First-principles data

When Na2NiTe2 (Immm) (no spin) is calculated with r2SCAN+rVV10, the ΔEf is -0.64 eV/atom.
We ran DFT (r2SCAN) on WTi2 (P-3m1) and found that its ΔEf is 0.01 eV/atom.
When FeTaAs (F-43m) is calculated with DFT (r2SCAN), the ΔEf is -0.37 eV/atom.
When SnCl2 (P-3m1) is calculated with r2SCAN+rVV10, the ΔEf is -1.12 eV/atom. In the lab, SnCl2 (Pnma) shows a formation enthalpy of -325.1 kJ/mol (298 K, tabulated standard enthalpy of formation).